First-principles data

crystal  symmetry  system  method  remark  top optical phonon [cm⁻¹]  lab value
Pt3CuAl4 intermetallic  R3  -  MACE-MPA-0 (machine-learned potential)  without LO-TO splitting  331  -
tausonite (SrTiO3)  -  (111) in-plane biaxial strain of +2%  GGA-PBE  without LO-TO splitting  493  unstrained SrTiO3 (cubic perovskite, Pm-3m): highest zone-centre phonon = 546 cm⁻¹ (earlier experimental reports)
ScAs  Fm-3m  on the lattice of HoAs  MACE-MPA-0 (machine-learned potential)  without LO-TO splitting  132  -
KLaSn2O6 (potassium lanthanum tin oxide)  Fm-3m  -  MACE-MPA-0+D3(BJ) (machine-learned potential)  without LO-TO splitting  812  -
ordered In0.5Ga0.5P  P3m1  -  GGA-PBEsol  without LO-TO splitting  353  In0.5Ga0.5P (alloy, F-43m): highest zone-centre phonon = 372 cm⁻¹ (infrared transmission)
ordered NiGe0.25Si0.75  Pm  -  SevenNet-0 (machine-learned potential)  without LO-TO splitting  348  -
AlAu intermetallic  R-3m  -  SevenNet-0 (machine-learned potential)  without LO-TO splitting  240  -
Ba2ZrSnO6  P4/mmm  -  LDA  without LO-TO splitting  741  -
ordered SrZr0.5Hf0.5O3  P4/mmm  -  GGA-PBE  without LO-TO splitting  806  -
ordered Ga0.75Al0.25As  P-4m2  -  r²SCAN+D3(BJ)  without LO-TO splitting  390  -
BiPN2Cl4  Cm  -  PET-OMat-S+D3(BJ) (machine-learned potential)  without LO-TO splitting  966  -
BiTeI  -  nanosheet, +0.75% equibiaxial in-plane strain  LDA  without LO-TO splitting  161  -
YGe2SbTe5  P3m1  -  rVV10  without LO-TO splitting  179  -
InAl2As3  P3m1  -  SevenNet-l3i5 (machine-learned potential)  without LO-TO splitting  340  -
La2ZrTiO7  Cmc21  -  MACE-MPA-0 (machine-learned potential)  without LO-TO splitting  851  -
HfSeTe  -  nanosheet  PET-OMAD-S (machine-learned potential)  without LO-TO splitting  208  -